Formula, Space group, experiment, Method, Calculated band-gap energy [eV]
PbHgO₂, R-3m, -, hybrid DFT (HSE06), 2.02
Sb₆Te₇Se₂, P-3m1, -, hybrid DFT (HSE06), 0.00
Ni₇Ga₂O₁₀, P-3m1, -, r²SCAN+U, 0.90
KTe, P63/mmc, -, hybrid DFT (HSE06), 1.46
SnBr2, Pbcn, "SnBr2 (Pnma): band gap = 3.4 eV (powder, 300 K, diffuse reflectance)", hybrid DFT (HSE06), 2.63
Cs₆AuSbTe, P-6, -, hybrid DFT (HSE06), 0.45
defect chalcopyrite HgGa2S4, I-4, band gap = 2.84 eV, DFT-PBE, 1.55
NiCo₂O₂(BO₃), P2/m, -, DFT (r2SCAN), 0.00
LiRhTe₂, P-3m1, -, hybrid DFT (HSE06), 0.00
Lu2WO6, Fddd, -, hybrid DFT (HSE06), 4.34
CuFeCl₆, P-1, -, r²SCAN+U+rVV10, 0.00
Mg₄ReN₅, I4, -, DFT-PBEsol, 1.24
graphite (C), P63/mmc, "band gap = 0.0 eV (graphite, 0 K)", hybrid DFT (HSE06), 0.00
TaSCl₃, P2/c, -, hybrid DFT (HSE06), 2.03
CsAgI₂, P4/nmm, -, hybrid DFT (HSE06), 2.40
Li₂BaGeS₄, I-42m, band gap = 3.66 eV (powder), DD-r²SCANH with spin-orbit coupling, 4.00
NiCrF6, Pn-3, -, hybrid DFT (HSE06), 2.74
RbAuI₂, I-42m, -, r²SCAN+rVV10, 2.66
PaI₃, P6₃/mmc, -, r²SCAN+rVV10, 0.74
Y₂GeIBr, P3m1, -, r²SCAN+rVV10, 0.32
Tl2MoBr6, C2/m, -, r²SCAN+U, 0.77
CoU₂O₆, P321, -, hybrid DFT (HSE06), 3.60
La₃BeScS₇, P6₃, -, hybrid DFT (HSE06), 2.00
Ba₂FeO₃, Pnma, -, r²SCAN+U, 2.11